First-principles data

Crystal; Symmetry; System; measured; Method; Remark; Calculated E_g^dir [eV]
chalcopyrite AgAlS2; -; (001) biaxial strain, ε = -1.2%; unstrained AgAlS2 (I-42d): band gap 3.13 eV (single crystal, room-temperature gap); DD-PBE0; -; 3.240
SrCa2As2; P-3m1; using the SrCa2P2 cell parameters; -; LDA; -; 1.713
ordered CaS0.8Se0.2; C2/m; -; -; mTASK; -; 4.480
B4PAsSb2; I-42m; -; -; HSE06; -; 1.379
Cs2KRbPt2C4; Cm; (010) biaxial strain, ε = -1%; -; PBEsol; -; 1.083
SrO2; Cmcm; ε_[100] = -3%, uniaxial; -; HSE06; -; 4.820
In5P3AsSb; Cm; -; -; PBE0-1/3; -; 1.608
BiAlF6; R-3; 4 GPa; -; r2SCAN; -; 6.018
InNbO4; Pnc2; (001) biaxial strain, ε = +2.4%; -; rMS-RPBEl; -; 3.312
HfTi3Si2C6; P3m1; (0001) biaxial strain, ε = +0.75%; -; HSE06; -; 1.575
AcGaF6; R-3m; at 8 GPa; -; r²SCAN0; -; 10.43
ZrTiSi2O8; Immm; using the ZrTiGe2O8 cell parameters; -; TASK; -; 2.199
ordered HgSe0.5Te0.5; P3m1; using the Cd2SeTe cell parameters; -; HISS+SOC; doubtful: the k-points may have missed a band edge, or a crossing of bands; 0.341
Cs2TlVSe4; I-42m; 1 GPa; -; DD-r²SCANH; -; 2.872
LuGaSe2; R-3m; -; -; TASK; -; 2.642
CdHgZn3S5; R3m; -; -; rev-vdW-DF2+U; -; 0.850
stannite Cu2ZnSnS4; -; +3% strain along [100], no Poisson relaxation; -; EV93; -; 0.281
Sr3V2O8; R-3m; -3.6% biaxial strain in the (0001) plane; unstrained Sr3V2O8 (R-3m): band gap 3.75 eV (powder, UV-vis diffuse reflectance); HSE06; -; 5.466
Sr2LuAgF8; I4/mmm; -; -; HSE06; -; 5.344
NaAlAsH; P6_3mc; 12 GPa; -; LDA; -; 2.668
AgTlGeF6; P312; -; -; DD-r²SCANH; -; 8.015
InGa2Al2As5; I-4m2; +1.5% uniaxial strain along [110]; -; PBEsol; -; 0.529
Cs2NaAsF6; Fm-3m; -; -; HSE06; -; 6.037
In4Ga2P3As3; P3m1; at 3 GPa; -; GW (G₀W₀@HSE06); -; 1.206